First-principles data

GGA-PBE gives a neutral H interstitial in NbMo2CN2 (P3m1) (24-atom cell) a density of states within about 0.4 eV of the Fermi level of 0.334 states/eV per atom. Experimentally, Ca2ZnN2 (I4/mmm) has a volume of 16.26 Å³/atom (diffraction). MACE-MPA-0 (machine-learned potential) gives Ca<sub>2</sub>ZnN<sub>2</sub> (I4/mmm, #139) a volume of 16 Å³/atom. GGA-PBEsol gives the IrNiGeSi (010) surface (Pmc2<sub>1</sub>, #26) (thickness t = 5.9 Å) a calculated band gap of 0.0 eV. PBEsol+D3(BJ) gives ordered Al<sub>0.25</sub>In<sub>0.5</sub>Ga<sub>0.25</sub>As<sub>0.25</sub>P<sub>0.75</sub> (Cm, #8) an energy of mixing from AlIn2GaAs4 and AlIn2GaP4 in the P-42m structure of 4.263 meV/atom. HSE06@PBE predicts that hexagonal diyttrium dioxide sulfide (P-3m1, #164) has a calculated smallest direct gap of 4.387 eV. PET-OMat-S (machine-learned potential) gives NaPd<sub>3</sub> (I4/mmm, #139) a formation energy of 0.0 eV/atom. Stillinger-Weber (force field) predicts that the Zn<sub>3</sub>SeTe<sub>2</sub> (11-20) surface (P3m1, #156) (thickness t = 8.5 Å) has a surface energy of 0.8 J/m2. GGA-PBEsol gives MnFeCoNi (Pmm2, #25) a density of states within about 0.2 eV of the Fermi level of 1.214 states/eV per atom, a mean Fermi velocity of 2.255 10⁵ m/s, a spin polarisation near the Fermi level of 31.00 % and a largest spin moment on one atom of 2.126 μB.